| formula | symmetry | case | theory | remark | result | observed |
|---|---|---|---|---|---|---|
| HgZn4S3Se2 | No. 8 | +2% biaxial strain in the (0001) plane | DFT (PBEsol) | - | volume 22.2 Å³/atom | - |
| Mg2Cd2S3Se | No. 65 | -1% biaxial strain in the (010) plane | PET-OMAD-S (machine-learned potential) | - | volume 19.1 Å³/atom | - |
| geikielite (MgTiO3) | - | - | DFT-LDA | - | volume 10.0 Å³/atom | volume = 10.25 Å³/atom (diffraction) |
| AlInN2 | P3m1 | on the lattice of AlGaN2 | GW (G0W0 from PBE) | - | theoretical smallest direct gap 2.708 eV | Al0.5In0.5N (alloy, wurtzite, P63mc): optical gap = 2.56 eV (film, sputtered on sapphire, degenerate n-type 10^20-10^21 cm-3, Burstein-Moss shifted) |
| Ge2Si | No. 31 | - | SevenNet-l3i5 (machine-learned potential) | - | volume 22.5 Å³/atom | - |
| BaSb2 | No. 11 | - | SCAN | - | density of states within about 0.2 eV of the Fermi level 0.116 states/eV per atom | - |
| wurtzite HgTe | - | - | DFT (PBE) | - | density 7.380 g/cm³; mean distance to the nearest neighbour 2.881 Å; lattice constant a 4.701 Å; lattice constant c 7.718 Å; mean distance from the Hg site to its 4 nearest neighbours 2.884 Å | HgTe (F-43m): density = 8.17 g/cm³ |
| C15 Be2Ti | - | at 9 GPa | PW91 | - | net moment 0.37 μB/atom | - |
| NaLaMn2O6 | P4/mmm | - | DFT (PBEsol) | not the ground state | energy of formation -2.26 eV/atom | - |
| ZrTiNb4Si12 | P2 | - | LAK | doubtful: it includes the strain energy of another functional's geometry | energy of formation -0.44 eV/atom | - |
| iridarsenite (IrAs2) | P21/c | - | DFT (PBEsol) | doubtful | mean electron mass 0.42 m_e | - |
| Mg2SbTe2 | P63/mmc | - | r2SCAN+D4 | - | theoretical band gap 0.00 eV | - |